First-principles data

AlGaN2 (Pmc21, orthorhombic) by r2SCAN -> strongest Raman line 581 cm-1, strongest Raman line percent of area 20, strongest Raman line efficiency 31 ×10⁻⁹ per cm per sr, total Raman efficiency 160 ×10⁻⁹ per cm per sr, mean electronic permittivity 4.76 [experiment: Al0.5Ga0.5N (alloy, P63mc): electronic permittivity 4.4 (film, in the basal plane, infrared ellipsometry)]
CuCo4AlSe8 (F-43m) by r2SCAN -> highest phonon frequency 358 cm-1, highest longitudinal phonon frequency at gamma 358 cm-1, mean phonon frequency 203 cm-1, Debye temperature of the mean phonon frequency 390 K, widest phonon gap 46 cm-1, zero point energy 37.8 meV/atom